Formula & Space group & System & Theory & Theoretical energy band gap [eV] & experimental value \\
\hline
rubidium sodium rhodium fluoride Rb₂NaRhF₆ & Fm3̄m & on the lattice of K2NaRhF6 & HSE06 hybrid DFT & 4.5 & - \\
RuMo & P-6m2 & - & r2SCAN meta-GGA & 0.0 & Mo0.5Ru0.5 (alloy): band gap = 0 eV (a metal, no gap) \\
zinc(II) selenide & - & under biaxial strain of +2% in the (111) plane, other dimensions fixed & HSEsol & 2.1 & unstrained ZnSe (zincblende, F-43m): band gap = 2.67 eV \\
2H-tin(IV) sulfide & - & under biaxial strain of +1.5% in the (0001) plane, other dimensions fixed & HSE06@PBE & 1.9 & unstrained SnS2 (hexagonal, P-3m1): band gap = 2.3 eV \\
rock salt cesium hydride & - & - & GW (G₀W₀@PBE) & 4.2 & band gap = 4.4 eV (at zero pressure) \\
B2 LuAu & - & (001) in-plane biaxial strain of +1.5% & DFT (PBEsol) & 0.0 & unstrained LuAu (CsCl type, Pm-3m): band gap = 0 eV (a metal, no gap) \\
CoNiSn2 & P4/mmm & - & DFT (PBEsol) & 0.0 & - \\
rock salt lanthanum monosulfide & - & (001) in-plane biaxial strain of +3% & DFT (PBEsol) & 0.0 & unstrained LaS (Fm-3m): band gap = 0 eV (a metal, no gap) \\
tetragonal PbTiO3 & P4mm & +1.6% biaxial strain in the (001) plane & optB88-vdW & 1.8 & - \\
rock salt sodium fluoride & - & pressurized to 3 GPa & HSE06@PBE & 8.8 & NaF (NaCl structure, Fm-3m) at ambient pressure: band gap = 11.6 eV \\
zinc blende silicon carbide & - & - & GW (G₀W₀@PBEsol) & 2.2 & band gap = 2.3 eV \\
BAlN2 & R3m & - & r²SCAN+D4 & 3.7 & - \\
TaMo2 & P-3m1 & - & DFT-LDA & 0.0 & - \\
alpha-GeTe & R3m & +1.6% biaxial strain in the (0001) plane & HSE06@PBE & 0.9 & unstrained GeTe (R3m): optical gap = 0.5 eV \\
CaCd$_{2}$As$_{2}$ & P-3m1 & at the lattice parameters of CaZn$_{2}$As$_{2}$ & HSE06@PBE & 1.3 & - \\
rock salt lithium bromide & Fm-3m & - & GW (G₀W₀@PBE) & 7.3 & band gap = 7.6 eV (rock salt, mostly low-temperature values) \\